Calculated properties

CIn2O [P4/mmm, #123] | DFT-PBE | lattice constant a: 3.439 Å | cell length c: 4.648 Å | density: 7.783 g/cc | mean NN distance: 2.324 Å | shortest C nearest-neighbour distance: 2.324 Å | maximum first-shell C–neighbour separation r_max: 2.432 Å
C3N4Ti7 [R3m, #160], +0.75% biaxial strain in the (11-20) plane | DFT-r2SCAN | lattice constant a: 3.034 Å | cell length c: 52.27 Å | density: 5.136 g/cc | mean NN distance: 2.129 Å | shortest Ti nearest-neighbour distance: 2.114 Å | maximum first-shell Ti–neighbour separation r_max: 2.190 Å
Br5Cs3Zn [I4/mcm, #140], -4.5% biaxial strain in the (001) plane | DFT-r2SCAN | lattice constant a: 9.237 Å | cell length c: 15.94 Å | density: 4.217 g/cc | mean NN distance: 2.927 Å | shortest Br nearest-neighbour distance: 2.411 Å | maximum first-shell Br–neighbour separation r_max: 3.986 Å [measured: unstrained Br5Cs3Zn (I4/mcm): a = 9.633, c = 15.141 Å (X-ray diffraction)]
Y6InAlN8 [C2/m], -0.75% uniaxial strain along [100] | DFT-PBEsol | lattice constant a: 21.51 Å | unit-cell parameter b: 3.389 Å | cell length c: 5.850 Å | density: 6.152 g/cc | mean NN distance: 2.321 Å | shortest Al nearest-neighbour distance: 2.179 Å